DFT results

We ran PET-MAD-S 1.6+D3(BJ) (machine-learned potential) on β-BeO (+1% biaxial strain in the (100) plane) and found that its average volume per atom is 7 Å3/atom. As measured, unstrained BeO (P42/mnm) has a volume of 6.97 Å³/atom (diffraction).
We ran GGA-PBEsol on monoclinic Ca₂N₃PSnTi [Pm] (+1.2% biaxial strain in the (001) plane) and found that its average volume per atom is 15 Å3/atom.
We ran HSE on tetragonal OSeZn₂ [P4̄m2] and found that its average volume per atom is 17 Å3/atom.
We ran r²SCAN on tetragonal CoFe₆NiPt₂ [P4mm] and found that its average volume per atom is 12 Å3/atom.